According to hybrid DFT (HSE06), AgZn2AlS4 [I-42m] has a calculated E_g^dir of 3.04 eV, a volumetric mass density of 3.96 g/cc and an energy above the convex hull of competing phases of 11 meV/atom. At the hybrid DFT (HSE06) level, Er2Te4O11 [C2/c] (remark: 4f levels left out) shows a calculated E_g^dir of 4.80 eV. At the hybrid DFT (HSE06) level, GaOF [Pmn21] shows a calculated E_g^dir of 4.15 eV, a volumetric mass density of 5.50 g/cc and an energy above the convex hull of competing phases of 46 meV/atom. According to hybrid DFT (HSE06), Y3GaS6 [Cmc21] has a calculated E_g^dir of 3.08 eV. In experiments on it, the band gap is 2.88 eV (powder, optical absorption edge). According to hybrid DFT (HSE06), MgSnAsP [Cc] has a calculated E_g^dir of 1.69 eV. At the hybrid DFT (HSE06) level, TlZrF5 [P21/c] shows a calculated E_g^dir of 5.94 eV and a calculated band gap in the presence of spin-orbit coupling of 5.64 eV. At the hybrid DFT (HSE06) level, K2LiGaF6 [Fm-3m] shows a calculated E_g^dir of 9.03 eV. According to hybrid DFT (HSE06), AgInSeS [I212121] has a calculated E_g^dir of 1.25 eV, a calculated band gap in the presence of spin-orbit coupling of 1.23 eV, a volumetric mass density of 5.24 g/cc and an energy above the convex hull of competing phases of 4 meV/atom. According to hybrid DFT (HSE06), CsMgPO4 [Pnma] has a calculated E_g^dir of 6.29 eV and a calculated band gap in the presence of spin-orbit coupling of 6.29 eV. According to hybrid DFT (HSE06), Cu2InAlSe4 [I-4] has a calculated E_g^dir of 1.47 eV. According to hybrid DFT (HSE06), delafossite CuInO2 has a calculated E_g^dir of 2.65 eV, a calculated band gap in the presence of spin-orbit coupling of 1.70 eV, a volumetric mass density of 6.37 g/cc and an energy above the convex hull of competing phases of -9 meV/atom. At the hybrid DFT (HSE06) level, Ruddlesden–Popper Ba3Sn2O7 shows a calculated E_g^dir of 3.97 eV and a calculated band gap in the presence of spin-orbit coupling of 3.64 eV.